Simulation summary

Crystal & Symmetry & System & Theory & Remark & Result & measured \\
\hline
hydroxylated α-Al2O3(0001), with 15.3 bridging OH per nm² & - & band of the torsion of CH3 bonded to Si (3 modes per cell) at the reacting site after the step O-H* + SiMe2(NMe2)2 → O-SiMe2(NMe2)* + HNMe2, 1.4 nm² cell & r2SCAN+rVV10 & the product may have lower forms; less sure, as it couples to atoms that were held & fraction of the band's vibrational character from the assigned motion 40 % & - \\
the reaction SiH2N(C(CH3)(NCH(CH3)2))(CH(CH3)2)* → iPr-amd* + SiH2* on Cu(111) & - & iPr-amd: N,N'-diisopropylacetamidinate & rev-vdW-DF2 & - & nitrogen-silicon distance in the activated complex (bond being broken) 2.81 Å; modulus of the imaginary harmonic frequency of the transition structure on a rigid slab 107 1/cm; transition-state net Bader charge of the adsorbate -0.29 e; zero-point energy contribution to the forward activation barrier -0.07 eV & - \\
cleavage of adsorbed SiClOCH(CH3)2 into adsorbed SiOCH(CH3)2 and one Cl adatom on the Si-terminated (021) face of TiSi2 in the C49 structure (lattice constants ordered a < c < b) & - & - & harmonic transition-state theory on optB88-vdW//rev-vdW-DF2 & the same calculation in rev-vdW-DF2 missed its lab check on barriers; the surface itself rearranges; the barrier may be too low, as DFT didn't follow the whole path & base-10 logarithm of the forward reaction rate constant in s⁻¹ at 200 °C 9.5; base-10 logarithm of the forward reaction rate constant in s⁻¹ at 300 °C 10.1; base-10 logarithm of the forward reaction rate constant in s⁻¹ at 400 °C 10.4; log₁₀(k_−1/s⁻¹), reverse step, per site with θ = 1 for each reacting adsorbate, T = 300 °C 5.8 & - \\
gaseous CoI2 & - & at 10 Pa with 100 Pa N2 as the bath gas & unimolecular rate theory on ωB97M-V//PBE0-D3(BJ) & this method missed its lab check on main-group rates; unsure, as CCSD(T) disagrees; spin-orbit coupling is treated only roughly & log₁₀ k_uni,tot (s⁻¹), upper bound for one-step decomposition at T = 100 °C -25.2; log₁₀ k_uni,tot (s⁻¹), upper bound for one-step decomposition at T = 200 °C -17.7; log₁₀ k_uni,tot (s⁻¹), upper bound for one-step decomposition at T = 300 °C -12.9; log₁₀ k_uni,tot (s⁻¹), upper bound for one-step decomposition at T = 400 °C -9.5 & - \\
amorphous InGaZnO_x (In/Ga/Zn molar ratio 2/1/1) & - & O atom (bonded to 3 In and 1 Ga; 2.45 Å from the defect) at interstitial H (charge +1; as a hydroxyl; nearest metals Zn at 2.5 Å, Ga at 2.5 Å, In at 2.6 Å, Ga at 2.7 Å and In at 2.8 Å) & r2SCAN & such values missed their lab check; a learned potential made the glass & C_Q(¹⁷O) -2.59 MHz; η_Q 0.42 & - \\
gas-phase reaction Si(nPr)(NMe2)3 → SiH(NMe2)3 + propene & - & - & transition-state theory on PBE0-D3(BJ) & not checked against measurements & log10 k_uni (s⁻¹) in the high-pressure limit at 200 °C -24.4; log10 k_uni (s⁻¹) in the high-pressure limit at 300 °C -17.9; log10 k_uni (s⁻¹) in the high-pressure limit at 400 °C -13.3 & - \\
AlH2Cl on W(110) & - & - & rev-vdW-DF2 & some starts fell apart, so it may be short-lived & closest Al(ads)–W(surf) contact 2.65 Å; closest H(ads)–W(surf) contact 1.82 Å; adsorbate Al–Cl bond length 2.11 Å; adsorbate Al–H bond length 1.83 Å & - \\
cyclo[CH(SiH3)CHCHCHCH]* -> (Cp)* + SiH3* on Si-terminated TaSi2(10-12) & - & - & harmonic transition-state theory on r2SCAN+rVV10//rev-vdW-DF2 & the same calculation in rev-vdW-DF2 missed its lab check on barriers & log₁₀(k_−1/s⁻¹), reverse step, per site with θ = 1 for each reacting adsorbate, T = 300 °C 4.7; log10 of the reactive sticking probability at 300 °C 0.0 & - \\
isolated neutral Ga–Sr atom pair & - & unrestricted formalism, lowest electronic state obtained & scalar-relativistic LDA & unlike r2SCAN's & net number of unpaired electrons at 0.8 Å 1 & - \\
an isolated pair of neutral Fe and Pb atoms & - & lowest electronic state found, relative to the separate atoms & scalar-relativistic MP2 & not checked against measurements; lacks spin-orbit coupling, which matters here; less sure, as one determinant describes the pair poorly & potential energy of interaction with the atoms 1 Å apart 190.6 eV; potential energy of interaction with the atoms 1.3 Å apart 53.38 eV; potential energy of interaction with the atoms 1.4 Å apart 34.30 eV; potential energy of interaction with the atoms 1.5 Å apart 22.90 eV; potential energy of interaction with the atoms 1.6 Å apart 14.44 eV & - \\
the gas-phase dissociative ionization e⁻ + SnCl2(C2H4) → SnCl(C2H4)⁺ + Cl + 2 e⁻ & - & - & PBE0-D3(BJ)//ωB97X-D3(BJ) & not checked against measurements & thermodynamic energy threshold E_thr at 0 K 10.49 eV & - \\
clean (001) surface of silicon with 2×1 periodicity & - & reaction SiH3Cl(g) → SiH2Cl* + H* (dissociative adsorption) at neighbouring atoms of two dimers in one row (bare Si and bare Si), cell cross-section 2.36 nm² parallel to the surface & transition-state theory on rev-vdW-DF2//r2SCAN+rVV10 & r2SCAN+rVV10 missed its lab check on barriers; the path was followed in a higher electronic state & log10[k(800 °C)/s⁻¹], starting from the adsorbed state 11.2; log10[k(1000 °C)/s⁻¹], starting from the adsorbed state 11.5 & - \\
the aqueous cleavage of the Sc-O bond of Sc(OH)2(H2O)-OSc(OH)2(H2O) (a cluster model of Sc2O3) by H3PO4 & - & 3 further explicit waters, etchant at 1 mol/L, a path on which the metal first binds the new group & ωB97M-V/C-PCM//B3LYP-D4 & this method missed its lab check; the change with temperature is unreliable; the metal has fewer neighbors than in many solids, so may react far more easily than its film; the metal may hold too few waters; ωB97M-V's barriers on metals are below measured ones; forms with a further bridge, which can be much lower, were left out & log₁₀(k_TST/s⁻¹) per bond (80 °C, [etchant] = 1 M) 2.6; log₁₀(k_TST/s⁻¹) per bond (160 °C, [etchant] = 1 M) 4.3 & - \\
first intermediate on the Si–N cleavage pathway for OH⁻ attack on the SiN_x model cluster Si(NHSiH3)2F-NHSiH3 in water & - & 3 further explicit waters, etchant at 1 mol/L, associative path; at this point: adduct & B3LYP-D4/C-PCM & - & interatomic distance r(Si-N) for the bond to the departing group 1.744 Å; length of the new Si-O bond 1.793 Å; angle between the newly formed bond and the leaving-group bond 91 degrees & - \\
polar orthorhombic (Pca21) Hf0.5Zr0.5O2 with Ga on 18.8% of the cation sites and compensating vacancies on 4.69% of the O sites & - & stress-free, Hf13Zr13Ga6O61 SQS supercell, one configuration & r2SCAN & - & one third of the trace of the static dielectric tensor at fixed strain 23.6; κ along the long axis a (static, fixed strain) 21.3; low-frequency dielectric constant along [010], clamped cell 24.6; κ along the polar axis c (static, fixed strain) 24.9 & - \\
gaseous C2H⁺ & - & triplet, cation of: ethynyl radical & ωB97X-D3(BJ) & - & ZPE correction 0.408 eV & - \\
free-standing Hf0.5Zr0.5O2 slab (parent phase: polar orthorhombic Pca21, orientation: (111), cation layers: 5) & - & polarization along the c axis, alternating Hf/Zr layers, bare surfaces & one-shot HSE06 on r2SCAN+rVV10 orbitals and geometries & not checked against measurements; includes the effect of the field from its faces' net charge & surface excess energy per unit area relative to the parent crystal, averaged over both sides 1.295 J/m^2; energy measured from that of the bulk P21/c monoclinic structure 433.1 meV per cation & - \\
the third transition state in the aqueous oxidation of the Ga-P bond of GaCl2(H2O)-PH2 (a cluster model of GaP) by H2O2 & - & 3 further explicit waters, etchant at 1 mol/L, multistep oxidation; at this point: Ga-O forms & B3LYP-D4/C-PCM & - & interatomic distance r(Ga-P) for the bond to the departing group 2.392 Å; absolute value of the imaginary frequency 54 1/cm; internuclear distance of the nascent Ga–O bond 2.552 Å; ∠(incoming group···central atom–leaving group) 72 degrees & - \\
gaseous CuBr2⁺ & - & triplet, cation of: copper dibromide & PBE0-D3(BJ)//ωB97X-D3(BJ) & the singlet is spin-contaminated, so the true gap is probably about twice this; a ground state's spin is unsure & electronic energy difference (singlet minus triplet) 0.07 eV & - \\
GaAs & F-43m, no. 216 & 1/2[1-10](111) slip, shuffle set, free-electron concentration of 10×10²⁰ cm⁻³ & PBEsol on r2SCAN geometries & not checked against measurements & γ_us (normal and lateral relaxation) 740 mJ/m² & - \\
La2H5 & I41/amd & r2SCAN structure & r2SCAN + spin-orbit coupling & - & average carrier speed at the Fermi level 4.26 ×10⁵ m/s & - \\
gas-phase reaction SiMe(OH)3 → Si(OH)3 + Me & - & - & a collision-limit estimate on ωB97M(2)//PBE0-D3(BJ) & not checked against measurements & upper bound on log10(k∞/s⁻¹) at 200 °C -27.2; upper bound on log10(k∞/s⁻¹) at 300 °C -19.3; upper bound on log10(k∞/s⁻¹) at 400 °C -13.8 & - \\
gas-phase ion-pair formation e⁻ + WCl5(NCMe) → WCl5⁻ + MeCN⁺ + e⁻ & - & NCMe: acetonitrile & r2SCAN-D4//ωB97X-D3(BJ) & not checked against measurements & thermodynamic energy threshold E_thr at 0 K 9.41 eV & - \\
GaMe3 adsorbed on GaN(0001), with OH on three in four of the top Ga atoms and H2O on the rest & - & molecularly adsorbed at 0.95 per nm² & RPBE-D3//r2SCAN+rVV10 & not checked against measurements; the slab has an unscreened polarization field; the surface is metastable, as it has a lower form; a bond of the surface opens & adsorption energy (negative if bound) -0.62 eV & - \\
RhSi & P2_13, no. 198 & freestanding 0.54-nm-thick (111)-oriented thin film, Rh-terminated upper face with the next Si layer 0.81 Å below the cut, dissimilar lower face, 8 atomic layers, I ∥ [10-1] at 300 K & r2SCAN & not checked against measurements & ballistic conductance per unit width for a Fermi level shift of -0.2 eV 1.65 G₀/nm; ballistic conductance per unit width for a Fermi level shift of -0.1 eV 2.39 G₀/nm; ballistic conductance per unit width for a Fermi level shift of +0.1 eV 2.26 G₀/nm; ballistic conductance per unit width for a Fermi level shift of +0.2 eV 1.83 G₀/nm & - \\
W_4/ML-MoSe2 (ML = monolayer) & - & most stable configuration found, no reaction with the surface & rev-vdW-DF2 & the same calculation in r2SCAN+rVV10 missed its lab check; rests on an intact structure that is metastable against reacting with the surface & E_b = [n E_adatom/slab − E_cluster/slab − (n − 1) E_slab]/n 3.31 eV; energy cost of splitting off one atom as an isolated adatom 5.25 eV; energy per atom above the bulk-metal reference 3.68 eV; per-atom atomisation energy of the adsorbed cluster into gas-phase atoms, leaving the clean slab 5.05 eV; E_2 + E_2 − E_N (adsorbed clusters, N the total number of atoms) 5.97 eV & - \\
free-standing ZrO2 slab (parent phase: polar orthorhombic Pca21, orientation: (100), cation layers: 6) & - & polar axis along c, 1 H2O adsorbed on each surface per 26 Å² cell & r2SCAN+rVV10 & this method missed its lab check & E_surf (mean of both faces, relative to the crystal and free H2O at 0 K) 0.5 J/m^2; binding energy per adsorbed H2O relative to the pristine film (negative for favorable binding) -1.999 eV & - \\
NaPt3O4 & Pm-3n, no. 223 & - & r2SCAN & - & unit-cell edge length a 5.700 Å & a = 5.689 Å (diffraction) \\
amorphous In-Zn oxide (In:Zn = 1:3) & - & Zn atom (bonded to 5 O at 2.08 to 2.17 Å), defect-free, quenched sample 3 & LAK on r2SCAN geometries & such values missed their lab check; a learned potential made the glass & ⁶⁷Zn C_Q 20.9 MHz & - \\
(0001) face of alpha-quartz SiO2 bearing 9.7 geminal silanols per square nanometer & - & etch step (*O)SiF3 + COF2(g) → *OCOF + SiF4(g) (COF2 breaking the last Si-O back bond; once the site has reacted with 1 HF), computational cell spanning 1.44 nm² in the surface plane & r2SCAN+rVV10 & charges from the smooth valence density & Bader charge Q_B (reacting O, TS) -1.41 e; Bader charge Q_B (reacting Si, TS) 3.29 e; Bader charge Q_B (reacting C, TS) 2.31 e; Bader charge Q_B (reacting F, TS) -0.66 e & - \\
interstitial F at the NiAl(110)/O-terminated α-quartz SiO2(0001) interface & - & one impurity atom per 1.74 nm², near-coincidence match of 15:8 surface cells, in-plane rotation 30°, misfit accommodated by straining SiO2 2.9% and 0.8% & PBEsol & not checked against measurements; an idealized interface, with no sites tried inside the SiO2; the partner has distorted & lowest segregation energy relative to an interstitial site in bulk NiAl (negative = favored) -3.86 eV & - \\
the gas-phase ligand exchange SiH(CH3)3 + Al(CH3)3 → Si(CH3)4 + AlH(CH3)2 & - & - & ωB97X-D3(BJ) & - & ΔS_rxn at 298 K and 1 bar -12.5 J/(mol K); zero-point energy correction to the reaction enthalpy -0.9 kJ/mol & - \\